First-principles data

When tetragonal ScCr2Ge2 (I4/mmm, tetragonal) (-1% biaxial strain parallel to (001)) is calculated with SOGGA, the volume per atom is 15.3 Å³ per atom.
When orthorhombic MgCdTe2 (Amm2, orthorhombic) (uniaxial strain ∥ [010]: +3%) is calculated with PBEsol, the volume per atom is 34.1 Å³ per atom.
We ran MACE-MPA-0 (machine-learned potential) on rhombohedral Pd6In (R-3, rhombohedral) and found that its volume per atom is 16.2 Å³ per atom.
When tetragonal Mg2Zr2NiPdIn2 (P-4m2, tetragonal) is calculated with SevenNet-l3i5 (machine-learned potential), the volume per atom is 19.1 Å³ per atom.
We ran PBEsol on monoclinic SnZnSSe (P2/m, monoclinic) and found that its volume per atom is 20.8 Å³ per atom.
We ran BEEF-vdW on orthorhombic BaCaMg4Sb4 (Cmmm, orthorhombic) and found that its volume per atom is 30.3 Å³ per atom.
When chalcopyrite zinc tin arsenide (uniaxial strain ∥ [110]: +2.4%) is calculated with r2SCAN, the volume per atom is 25.6 Å³ per atom. Experimentally, unstrained ZnSnAs2 (I-42d) has a volume of 25.04 Å³/atom (diffraction).
We ran PBEsol on InAl5AsSb5 (P3m1) and found that its volume per atom is 29.1 Å³ per atom.
We ran GAM on orthorhombic Ga2BN3 (Imm2, orthorhombic) (at p = 2.5 GPa) and found that its volume per atom is 9.7 Å³ per atom.
When tetragonal Mn2PtPdNi2 (P4/mmm, tetragonal) (at p = 2 GPa) is calculated with PBEsol, the volume per atom is 12.8 Å³ per atom.
When monoclinic Sr2Ge3Se8 (C2/m, monoclinic) (at p = 2 GPa) is calculated with PET-OMAD-S (machine-learned potential), the volume per atom is 25.1 Å³ per atom.
We ran SCAN+rVV10 on B4SbAs3 (P-43m) and found that its volume per atom is 14.7 Å³ per atom.